DFT results

formula & symmetry & method & volume per atom [Å³/atom] & expt. \\
\hline
Ni$_{3}$Sn & Pmmn & r2SCAN & 12.5 & Ni3Sn (Fm-3m): volume 13.37 Å³/atom (diffraction) \\
BaC$_{2}$O$_{6}$Zn & R3 & r2SCAN & 12.3 & - \\
Co3Ga2Ge2 & Immm & r2SCAN+rVV10 & 12.9 & - \\
NaNb$_{2}$Se$_{3}$Te & P3m1 & r2SCAN+rVV10 & 23.1 & - \\
Hf$_{2}$NTi & Immm & r2SCAN & 16.2 & - \\
Hf$_{3}$Te$_{2}$ & I4/mmm & vdW-DF-cx & 23.9 & - \\
La2CoGaO6 & R-3 & r2SCAN+rVV10 & 11.2 & - \\
IrTi$_{5}$ & C2/m & r2SCAN & 16.2 & - \\